calcite-type TiBO3 (R-3c): calculated and measured properties

Lattice constant a. Calculations give 4.702 Å with DFT-PBE, 4.672 Å with DFT-r2SCAN and 4.662 Å with DFT-PBEsol. Measurements give 4.672 Å (diffraction).

Lattice constant c. Calculations give 14.72 Å with DFT-PBEsol, 14.84 Å with DFT-r2SCAN and 14.99 Å with DFT-PBE. In the lab it is 14.949 Å (diffraction).

Volume. Calculations give 9.55 Å³/atom with DFT-PBE, 9.593 Å³/atom with CHGNet 0.3.0 (machine-learned potential), 9.234 Å³/atom with AM05, 9.63 Å³/atom with PET-OMat-S (machine-learned potential), 9.33 Å³/atom with r2SCAN+rVV10, 9.569 Å³/atom with SevenNet-l3i5 (machine-learned potential), 9.24 Å³/atom with DFT-PBEsol and 9.4 Å³/atom with DFT-r2SCAN. In the lab it is 9.42 Å³/atom (diffraction).